DFT results

1. Ti2Co3Ga (P-3m1): r2SCAN+rVV10 calculated bandgap energy 0.00 eV
2. SnSe (P2<sub>1</sub>/m, no. 11), two-dimensional (2D) nanosheet, number of layers: 1: rVV10 (remark: doubtful: the cells may differ in a second way, such as a distortion that only some of them made, so their differences needn't come from the stated change) calculated bandgap energy 0.83 eV [expt.: SnSe (alpha phase, Pnma): band gap 1.4 eV (few layers, film, 6 layers, 4.2 K, scanning tunneling spectroscopy)]
3. LaSe<sub>2</sub> (100) surface (Immm, no. 71), film 8.6 angstroms in thickness: DFT (PBEsol) calculated bandgap energy 0.47 eV [expt.: LaSe2 (P21/c): band gap 1.06 eV (film, optical transmission)]
4. SnF<sub>3</sub> (001) surface (Fm-3m, no. 225), film 8.7 angstroms in thickness: HSEsol calculated bandgap energy 5.04 eV